Calculated properties

In experiments on Cd0.25Zn0.75S (alloy, P63mc), the band gap is 3.2 eV (film, optical absorption). Within DFT-PBEsol, ordered Cd0.25Zn0.75S (Amm2) is found to have a calculated band-gap energy of 1.75 eV. Within HSE06@PBE, ordered In0.5GaAl0.5O3 (R3) ([1-100] axis strained uniaxially by +0.5%) is found to have a calculated band-gap energy of 4.31 eV. Experiment gives InGaS3 (P61) a band gap of 2.73 eV (imaging spectroscopic ellipsometry). Within HSE06+D3(BJ)-ATM, indium gallium sulfide (InGaS3) (R32) is found to have a calculated band-gap energy of 1.33 eV. indium copper oxide (InCu7O4) (C2/m) ([001] axis strained uniaxially by +1%) was studied in DFT-PBE, where its calculated band-gap energy equals 0.51 eV. Within DFT-r2SCAN, PdVGeSi (Pm) is found to have a calculated band-gap energy of 0.00 eV. In the lab, AgBiS2 (cubic distorted rocksalt, Fm-3m) shows an optical gap of 0.9 eV (bulk). Within DFT-PBEsol, AgBiS2 (silver bismuth sulfide) (R-3m) is found to have a calculated band-gap energy of 0.34 eV. ordered W0.5Mo0.5Se1.5S0.5 (P3m1) was studied in r2SCAN+rVV10, where its calculated band-gap energy equals 0.80 eV. As measured, unstrained HfO2 (phase not stated) has a band gap of 5.5 eV. Within DFT-PBEsol, rutile hafnia ([110] axis strained uniaxially by +3%) is found to have a calculated band-gap energy of 3.78 eV. Measurements on SnO2 (P42/mnm) find a band gap of 3.5 eV (approximate). Within HSEsol, SnO2 (tin dioxide) (Fd-3m) is found to have a calculated band-gap energy of 3.09 eV. Within DFT-HSE06, K2IBr (P4/mmm) is found to have a calculated band-gap energy of 5.17 eV. Within HSE06@PBE, ordered Sn0.5Ge0.5O (P4/nmm) is found to have a calculated band-gap energy of 1.54 eV. Within DFT-PBEsol, ZrGeSi4N8 (F-43m) is found to have a calculated band-gap energy of 2.87 eV.